Task: estimate the DFT (PBEsol) result for CoAu<sub>5</sub> (space group Cmmm).
Answer: net spin moment 0.28 μB/atom

Task: estimate the mBEEF result for GaAu<sub>4</sub>Ca<sub>2</sub>Ge<sub>3</sub> (space group P-4m2) (pressurized to 8 GPa) (remark: doubtful: the average over energy may be far from the value at the Fermi level itself, and can even change the other way).
Answer: density of electronic states g(E) within roughly 0.2 eV on either side of the Fermi level 0.359 states/eV per atom

Task: estimate the SevenNet-0 (machine-learned potential) result for InPt<sub>2</sub>Er<sub>2</sub> (space group P4/mbm).
Answer: bulk modulus B 102 GPa

In experiments on Ti2Sr2Sb2OF2 (I4/mmm), a = 4.109 Å.
Q: What does DFT (r2SCAN) give for Ti<sub>2</sub>Sr<sub>2</sub>Sb<sub>2</sub>OF<sub>2</sub> (space group I4/mmm)?
A: The a is 4.105 Å, the cell length c is 21.08 Å, the D<sub>calc</sub> is 5.315 g/cc and the mean distance to the closest neighbouring atom is 2.428 Å.

Q: What does DD-RSH-CAM give for BiTaLi<sub>2</sub>O<sub>6</sub> (space group R3) (shear strain of +4.5% between the [0001] and [11-20] directions)?
A: The computed smallest valence-to-conduction band gap at the same k-point is 3.886 eV and the median optical transition energy is 8.524 eV.

Q: What does PET-OMat-S (machine-learned potential) give for Ta3Ti2W3 (space group Immm)?
A: The atomic volume is 17.1 Å3/atom.

Task: estimate the hybrid DFT (HSE06) result for BeZnSiGeAs4 (space group C2) (I-4 order).
Answer: a 7.774 Å, lattice parameter b 10.94 Å, cell length c 5.496 Å, D<sub>calc</sub> 4.769 g/cc and mean distance to the closest neighbouring atom 2.329 Å

Q: What does MACE-MPA-0 (machine-learned potential) give for In<sub>2</sub>CuS<sub>4</sub> (space group I-4)?
A: The bulk modulus B is 17 GPa.

Task: estimate the SCAN result for Mg2NiO4 (space group Imma).
Answer: computed smallest valence-to-conduction band gap at the same k-point 0.923 eV

Task: estimate the hybrid DFT (HSE06) result for BiScPb<sub>2</sub>O<sub>6</sub> (space group R-3) (uniaxially strained by -0.75% along [0001]).
Answer: a 5.860 Å, cell length c 14.15 Å, D<sub>calc</sub> 9.050 g/cc, mean distance to the closest neighbouring atom 2.181 Å, shortest Sc nearest-neighbour distance 2.110 Å and largest Sc–ligand distance in the first coordination shell 2.110 Å

Q: What does r2SCAN+D3(BJ) give for C<sub>10</sub>H<sub>10</sub>Cl<sub>2</sub>CdN<sub>6</sub>O<sub>2</sub> (space group P-1) (remark: doubtful)?
A: The harmonic mean of the directional hole effective masses is 2.293 m₀.

Q: What does hybrid DFT (HSE06) give for Zn2PN3 (space group Cmc21)?
A: The computed smallest valence-to-conduction band gap at the same k-point is 4.999 eV and the harmonic mean of the directional hole effective masses is 0.822 m₀.

Task: estimate the HSEsol result for Cu4Hf2Se5S (space group Pm).
Answer: computed smallest valence-to-conduction band gap at the same k-point 1.206 eV and median optical transition energy 4.189 eV

Q: What does hybrid DFT (HSE06) give for SrMg2Ta2O8 (space group R3m) (on the lattice of SrMg2V2O8)?
A: The mean distance to the closest neighbouring atom is 1.870 Å and the average Ta-site bond length (4 nearest neighbors) is 1.826 Å.

Task: estimate the EAM (force field) result for Pd<sub>2</sub>CoMo (space group P4/mmm).
Answer: bulk modulus B 170 GPa

Task: estimate the r2SCAN+D3(BJ) result for C<sub>18</sub>H<sub>12</sub>N<sub>2</sub>O<sub>2</sub> (space group P-1).
Answer: formation energy per atom -0.15 eV/atom

Q: What does HSE12s give for wurtzite-stannite CZTS?
A: The computed E<sub>gap</sub> is 1.46 eV.

Q: What does DFT (r2SCAN) give for NiPt (space group R-3m)?
A: The D<sub>calc</sub> is 15.73 g/cc, the mean distance to the closest neighbouring atom is 2.631 Å, the a is 2.701 Å, the cell length c is 12.72 Å and the average Ni-site bond length (12 nearest neighbors) is 2.666 Å.

As measured, AgSbTe2 (Fm-3m) has a bulk modulus of 45 GPa.
Task: estimate the PET-MAD-S 1.6 (machine-learned potential) result for AgSbTe<sub>2</sub> (silver antimony telluride) (space group Cmmm).
Answer: bulk modulus B 49 GPa

Q: What does DFT (PBEsol) give for Cu<sub>8</sub>Ge (space group I4/mmm) (biaxial ε<sub>∥</sub> = +1%, (001) plane)?
A: The atomic volume is 11.9 Å3/atom.

Experiment gives C14H12Cl6Si2 (P-1) a volume of 13.78 Å³/atom (293 K, diffraction).
Task: estimate the HSE06+D3 result for C<sub>14</sub>H<sub>12</sub>Cl<sub>6</sub>Si<sub>2</sub> (space group P-1).
Answer: atomic volume 13.6 Å3/atom

Task: estimate the r2SCAN50 result for LaCmBr<sub>3</sub>Cl<sub>3</sub> (space group P-6).
Answer: net spin moment 0.88 μB/atom

Task: estimate the TM result for WS<sub>3</sub> (tungsten trisulfide) (space group Pm-3m).
Answer: atomic volume 25.4 Å3/atom

Task: estimate the hybrid DFT (HSE06) result for Pb<sub>3</sub>Pd<sub>2</sub> (space group P6<sub>3</sub>/mmc).
Answer: formation energy per atom -0.33 eV/atom